Simulation summary

WReSSe3 [P3m1] (at 1 GPa) was studied in PBE+D3(BJ), where its lattice constant a equals 3.232 Å, its lattice constant c equals 12.38 Å, its density equals 9.472 g/cm³, its mean distance to the nearest neighbour equals 2.480 Å, its shortest distance from Se to its first shell of neighbours equals 2.527 Å and its longest distance from Se to its first shell of neighbours equals 2.559 Å.
Within LDA, Cu5S4Se [R3m] is found to have a calculated band gap of 0.00 eV.
GaAlO₃ [R3̄, #148] (+1.6% biaxial strain in the (0001) plane) was studied in HSE06@PBE (remark: doubtful: the step to a band edge, which was taken from another method's bands, may not hold here), where its calculated band gap equals 5.10 eV. Experimentally, GaAlO3 (alloy, R-3c) has a band gap of 6.45 eV (film, XPS energy-loss onset).
Within PBEsol, SnReSe₂Te₂ [Pm, #6] (at 4.5 GPa) is found to have a calculated band gap of 0.00 eV.
MgZnO₂ [P3m1, #156] (+1.5% biaxial strain in the (0001) plane) was studied in PBE, where its volume equals 12.6 Å³/atom.
A sheet of TaSe2 was studied in PBE, where its density of states within about 0.2 eV of the Fermi level equals 0.810 states/eV per atom.
WMoGeSi₃ [Pm, #6] (+2% biaxial strain in the (001) plane) was studied in PET-MAD-S 1.6 (machine-learned potential), where its volume equals 14.2 Å³/atom.
InAlN₂ [P3m1, #156] (-1% uniaxial strain along [0001]) was studied in PET-OMat-S (machine-learned potential) (remark: without LO-TO splitting), where its highest zone-center phonon equals 704 cm-1.
Ca2TiVO6 [P4/mmm] (at 1.5 GPa) was studied in PBEsol, where its change in volume equals -0.756 %.
Ta₃VSe₁₀ [Amm2, #38] was studied in PBE+U, where its hole mass (harmonic mean over directions) equals 0.740 m_e.
Within MACE-MPA-0 (machine-learned potential), AgInO₂ [P3m1, #156] is found to have a volume of 17.2 Å³/atom. In experiments on AgInO2 (R-3m), the volume is 14.63 Å³/atom (diffraction).
A free-standing 2D crystal of W₃S₅Se (+2.25% uniaxial strain along a shortest lattice vector, other dimensions held) was studied in GLLB-SC, where its electron effective mass equals 0.29 m_e.
Within PBE, a free-standing 2D crystal of GeSSe (+1% biaxial strain in its plane) (remark: doubtful) is found to have an electron affinity of 5.99 eV.
Nb₂CN [Imm2, #44] was studied in r²SCAN, where its density of states within about 0.4 eV of the Fermi level equals 0.413 states/eV per atom and its energy relative to the P4/nmm order equals -12.35 meV/atom.
NaPbAs [P4/nmm, #129] was studied in PBEsol, where its volume equals 29.6 Å³/atom.
Within MACE-MPA-0 (machine-learned potential), ZnTe [P6422] is found to have a lowest optical phonon at the zone centre (negative if imaginary) of 45.06 cm⁻¹.
Within LDA (VWN), L12 CuNi₃ (at 2 GPa) is found to have a calculated band gap of 0.00 eV.
Within r²SCAN, ZrH₂ [I4/mmm, #139] (on the lattice of TiH2) is found to have a density of states within about 0.2 eV of the Fermi level of 0.191 states/eV per atom.
Within r²SCAN, HfTiN₂ [Pmmn, #59] (-2% biaxial strain in the (001) plane) is found to have a calculated band gap of 0.00 eV.
CuHgZnO₃ [Cm, #8] (at 8 GPa) was studied in PBEsol, where its density of states within about 0.2 eV of the Fermi level equals 0.216 states/eV per atom.
Within r2SCAN+SOC, W3Mo5N8 [Pmm2] (Pmm2 order with 56% unlike pairs) (remark: doubtful: it includes the strain energy of another functional's geometry) is found to have an energy relative to the Pm order of 0.063 meV/atom.
Within PBEsol+D3(BJ), GeSi2O6 [C222] (remark: doubtful) is found to have a hole mass (harmonic mean over directions) of 3.229 m_e.
HfZrCN [P4/mmm, #123] was studied in LDA (remark: doubtful: it includes the strain energy of another functional's geometry), where its formation energy equals -1.63 eV/atom.
Within LDA, GaAlSb₂ [P3m1, #156] is found to have a shear modulus (Hill average) of 32.54 GPa, a Young's modulus (Hill average) of 81.81 GPa, an elastic constant C11 of 104.5 GPa, an elastic constant C12 of 36.44 GPa and an elastic constant C13 of 25.55 GPa.